Computed values

kesterite Cu2ZnGeTe4, -2% strain applied along the [100] axis | HSE06 | calculated bandgap: 0.50 eV
Ti3S2O4 [C2/m] | r²SCAN+D3(BJ) | hole effective mass mh* harmonically averaged over directions: 0.583 mₑ | largest normal-mode wavenumber at the simulation cell's Brillouin-zone center: 649.9 cm^-1
MgZnSe2 (magnesium zinc selenide) [P-4m2], shear strain of +1.5% between the [100] and [001] directions | r²SCAN | mean distance to the closest neighbouring atom: 2.489 Å | d_min(Se–first shell): 2.467 Å | longest Se–neighbour distance in the first coordination sphere: 2.559 Å
intermetallic Ti2GaAl3 [Cmmm] | HSE06 | D(E) averaged from about 0.2 eV below to about 0.2 eV above EF: 0.293 states/eV per atom
Hf3RuCN3 [Pm-3m] | HSE06 | frequency of the lowest Γ-point optical mode (negative values denote imaginary frequencies): -56.45 cm^-1
M'-YTaO4 | r²SCAN | ΔEf: -3.57 eV per atom; vs lab value: formation enthalpy = -2067 kJ/mol (M' monoclinic, powder, 298 K, oxide melt solution calorimetry with literature oxide enthalpies)
SnF2Cl2 [P2/c], 4.5 GPa | HSE12 | calculated minimum vertical band gap: 4.289 eV
K2NiF4-type Ca2SiO4 [I4/mmm] | PBEsol | directionally averaged lattice thermal conductivity κL at 300 K: 13.85 W/(m·K) | lattice thermal conductivity perpendicular to the c axis at 300 K: 15.24 W/(m·K) | c-axis lattice thermal conductivity at 300 K: 11.07 W/(m·K) | mean κ_lat of the monoisotopic crystal at T = 300 K: 14.02 W/(m·K)